Calculated properties

We ran DFT (PBEsol) on Y4Ga3AlN8 (P3m1) and found that its computed Eg^dir is 1.305 eV. We ran SCAN on a free-standing 2D crystal of WTe2 and found that its ionization energy is 4.83 eV. We ran DFT (PBEsol) on MgZnO2 (R-3m, rhombohedral) (+2.4% equibiaxial strain in (0001), other strain components zero) (remark: without LO-TO splitting) and found that its maximum zone-center phonon frequency (no LO-TO splitting) is 504 1/cm. When HoGdOs (Pnma, orthorhombic) is calculated with PBE+U, the cell volume per atom is 24.4 A^3/atom. We ran DFT-LDA on WMoSe4 (P-6m2, hexagonal) ((0001) in-plane biaxial strain of +4.5%) and found that its computed E_gap is 0.39 eV. In experiments on Mo0.5W0.5Se2 (monolayer, P63/mmc), the optical gap is 1.65 eV (monolayer, 12 K, photoluminescence). When alpha-Ta2C (P-3m1) (+1.2% biaxial strain in the (0001) plane) is calculated with DFT (PBEsol), the DOS at the Fermi level is 0.234 states/eV per atom, the Fermi-surface average of vF is 4.206 10⁵ m/s, the ΔE vs. the undeformed cell is 6.913 meV per atom and the average in-plane stress (σxx + σyy)/2 (tensile > 0) is 6.667 GPa. When WMoN2 (P3m1, trigonal) (12% unlike-species pairs, P3m1 ordering) is calculated with rev-vdW-DF2, the DOS near EF (about ±0.4 eV) is 0.381 states/eV per atom. We ran DFT (PBE) on Ta2AsP (Imm2, orthorhombic) (under uniaxial strain of +0.75% in the [100] direction) and found that its ΔE vs. the undeformed cell is 0.626 meV per atom and its σ (uniaxial, tension positive) is 1.717 GPa. When Ti3Fe3Sn2 (P-6m2) (on the lattice of Mn3Fe3Sn2) is calculated with vdW-DF-C09, the magnetization M is 0.34 μB per atom. We ran WC on Zr2Rh4AlSb (R-3m, rhombohedral) and found that its DOS near EF (about ±0.2 eV) is 0.416 states/eV per atom. We ran DFT-LDA on AlN (Fm-3m, cubic) and found that its computed E_gap is 4.61 eV. Experimentally, AlN (wurtzite, P63mc) has a band gap of 6.23 eV. We ran DFT (PBE) on a free-standing 2D crystal of BiSbI6 (uniaxial Δa/a0 = +1%, with a the shortest lattice vector) and found that its mean nearest-neighbour distance is 3.069 Å, its out-of-plane distance between the outermost atoms is 3.610 Å, its minimum first-shell distance around I is 3.060 Å, its distance from I to its farthest first-shell neighbor is 3.122 Å and its in-plane transverse strain is -0.330 %. When Pt3ZnO6 (Cmmm, orthorhombic) is calculated with DFT (r2SCAN), the unit cell dimension a is 7.125 Å, the unit-cell parameter b is 9.959 Å, the cell parameter along the c axis is 3.183 Å, the volumetric mass density is 10.98 g/cm3, the mean nearest-neighbour distance is 2.016 Å and the minimum first-shell distance around O is 1.970 Å. We ran TPSS on InGaPAs (I212121, orthorhombic) and found that its computed Eg^dir is 0.581 eV. We ran DFT (PBEsol) on KCdAs (P4/nmm, tetragonal) and found that its cell volume per atom is 26.9 A^3/atom. We ran DFT (PBEsol) on Eu3Pd4In4 (I-43m, cubic) and found that its heat of formation is -0.58 eV per atom. We ran DFT (PBE) on NiCuAl (P3m1, trigonal) and found that its cell volume per atom is 12.6 A^3/atom. When Sn2GeSi (Pmm2) (+1% biaxial strain in the (001) plane) is calculated with PET-OMat-S (machine-learned potential), the cell volume per atom is 29.2 A^3/atom. We ran DFT (r2SCAN) on In2GaTe2Se (Immm, orthorhombic) (under uniaxial strain of +1.5% in the [010] direction) and found that its distance from Ga to its farthest first-shell neighbor is 3.100 Å and its average strain perpendicular to the loading direction is -0.328 %. When SnCSi2S8 (P3m1, trigonal) is calculated with PBE+D3(BJ) (remark: doubtful: it includes the strain energy of another functional's geometry), the heat of formation is 0.20 eV per atom. We ran SevenNet-l3i5 (machine-learned potential) on Ti2Rh5Co2Al5 (P4mm, tetragonal) and found that its heat of formation is -0.90 eV per atom. When ZnGeS2 (P4mm, tetragonal) is calculated with DFT (r2SCAN), the computed E_gap is 0.00 eV. When NaLiNb2O6 (R3) (+1.5% shear strain between [0001] and [11-20]) is calculated with HSE06@PBE, the computed E_gap is 5.97 eV. We ran DFT (r2SCAN) on LaAu (Cmcm, orthorhombic) and found that its softest optical mode frequency at q = 0 (negative if unstable) is 59.49 1/cm.